Computed values

[DFT (PBEsol)] SrHOF (P63mc), +1.5% shear strain between [1-100] and [11-20]: strain energy per atom = 0.180 meV atom⁻¹, shear stress = 0.292 GPa
[DFT (r2SCAN)] ordered In0.5Ga0.5P (P3m1), under biaxial strain of -1.5% in the (0001) plane: average electron effective mass = 0.12 m_0 [experiment: In0.5Ga0.5P (alloy, F-43m): electron mass 0.092 m_e (film, optically detected cyclotron resonance)]
[PET-MAD-S 1.6 (machine-learned potential)] InSb (R3m), using the BiSb cell parameters: G_H = 9.59 GPa, E_Hill = 24.52 GPa, elastic modulus C11 = 36.22 GPa, elastic modulus C12 = 14.15 GPa, elastic modulus C13 = 9.90 GPa, elastic modulus C33 = 28.31 GPa [experiment: unstrained InSb (F-43m): shear modulus 23 GPa (isotropic average); unstrained InSb (zincblende, F-43m): Young's modulus 61.9 GPa (isotropic polycrystal average)]
[hybrid DFT (HSE06)] wolframite NiWO4, +4.5% strain along the [010] axis, no transverse cell relaxation (remark: doubtful: two programs disagree under PBEsol): theoretical band gap = 3.67 eV [experiment: unstrained NiWO4 (wolframite, P2/c): band gap 2.97 eV]